Computed values

* Sr$_2$C$_3$ (space group C2/m, #12): HSE06 computed min. direct gap 1.71 eV, computed band gap in the presence of spin-orbit coupling 1.63 eV
* dicopper sulfide (space group P4$_3$2$_1$2, #96): HSE06 computed min. direct gap 1.90 eV [experiment: Cu2S (γ): smallest direct gap = 1.7 eV (film, 300 K, transmission and reflection)]
* Ni$_3$Mn$_3$(AsO$_4$)$_4$ (space group R32, #155): r2SCAN+U computed min. direct gap 1.78 eV
* ordered CdSe$_{0.75}$S$_{0.25}$ (space group I$\bar{4}$2m, #121): HSE06 computed min. direct gap 1.61 eV, computed band gap in the presence of spin-orbit coupling 1.50 eV
* CsLiGa$_2$Te$_2$Se$_2$ (space group I$\bar{4}$m2, #119): r2SCAN+rVV10 computed min. direct gap 0.75 eV
* Ba$_2$Pb$_4$(OH)$_2$S$_5$ (space group C2, #5): HSE06 computed min. direct gap 1.43 eV
* beta-germanium disulphide (space group P2$_1$/c, #14): HSE06 computed min. direct gap 3.47 eV
* FeGa$_3$O$_6$ (space group Ia$\bar{3}$, #206): r2SCAN+U computed min. direct gap 2.68 eV [experiment: Ga1.5Fe0.5O3 (alloy, C2/m): smallest direct gap = 3.68 eV (film, doped, optical transmission)]
* LiIn2GaAs2Te2 (space group P-4m2): HSE06 computed min. direct gap 1.21 eV, computed band gap in the presence of spin-orbit coupling 1.02 eV
* La$_3$Bi$_5$O$_8$I$_8$ (space group Cmm2, #35): HSE06 computed min. direct gap 3.19 eV
* MgCd2O3 (space group P-3m1): HSE06 computed min. direct gap 2.11 eV, computed band gap in the presence of spin-orbit coupling 2.08 eV
* hollandite titanium(IV) oxide: HSE06 computed min. direct gap 4.25 eV [experiment: TiO2 (anatase, I41/amd): smallest direct gap = 3.5 eV]
* Tm2SiO5 (space group C2/c): HSE06 (remark: 4f levels left out) computed min. direct gap 6.42 eV
* YBiSeS$_2$ (space group R3m, #160): HSE06 computed min. direct gap 1.65 eV, computed band gap in the presence of spin-orbit coupling 0.84 eV
* strontium metasilicate (space group Cmcm, #63): HSE06 computed min. direct gap 6.44 eV
* LuBiS$_3$ (space group C2/m, #12): HSE06 computed min. direct gap 2.49 eV
* RuOsTe$_4$ (space group P2$_1$2$_1$2, #18): HSE06 computed min. direct gap 1.66 eV, computed band gap in the presence of spin-orbit coupling 1.05 eV
* In$_2$SiO$_4$F$_2$ (space group Pnma, #62): HSE06 computed min. direct gap 4.73 eV, computed band gap in the presence of spin-orbit coupling 4.46 eV
* scandium(III) molybdate (space group R$\bar{3}$c, #167): HSE06 computed min. direct gap 5.19 eV
* delafossite CuGaO2 (space group R-3m): HSE06 computed min. direct gap 3.88 eV [experiment: CuGaO2 (Pna21): optical gap = 1.47 eV (at an unstated temperature, by diffuse reflectance, on a powder)]
* Li$_2$ZrI$_6$ (space group P4$_2$/mnm, #136): HSEsol computed min. direct gap 2.09 eV, computed band gap in the presence of spin-orbit coupling 2.01 eV, crystal density 4.73 g/cm^3, formation energy ΔE$_{cp}$ relative to the most competing phases 51 meV/atom
* ScInO3 (space group R3c): HSE06 computed min. direct gap 4.44 eV
* Sr$_6$CaMg$_4$O$_5$N$_4$ (space group R$\bar{3}$m, #166): r2SCAN computed min. direct gap 2.62 eV
* CsGaH$_2$ (space group Cmcm, #63): HSE06 computed min. direct gap 1.57 eV, computed band gap in the presence of spin-orbit coupling 1.49 eV
* Cr$_2$Ge$_3$O$_{12}$ (space group C2/c, #15): HSE06 computed min. direct gap 2.49 eV, computed band gap in the presence of spin-orbit coupling 2.41 eV
* Ge$_5$Si (space group Cmc2$_1$, #36): HSE06 computed min. direct gap 0.62 eV, computed band gap in the presence of spin-orbit coupling 0.52 eV
* BaMgSe$_2$ (space group Pnma, #62): HSE06 computed min. direct gap 2.93 eV, computed band gap in the presence of spin-orbit coupling 2.86 eV
* GdLuO$_3$ (space group Pnma, #62): HSE06 computed min. direct gap 6.05 eV
* K$_8$Zn$_4$Ge$_4$O$_{15}$ (space group P2$_1$, #4): HSE06 computed min. direct gap 4.14 eV
* ThHf$_2$O$_6$ (space group P2$_1$/c, #14): HSE06 computed min. direct gap 5.82 eV
* SrSiP2 (space group I-42d): HSEsol computed min. direct gap 1.75 eV, crystal density 3.31 g/cm^3, formation energy ΔE$_{cp}$ relative to the most competing phases 16 meV/atom
* CaO2 (space group Pa-3): HSE06 computed min. direct gap 5.74 eV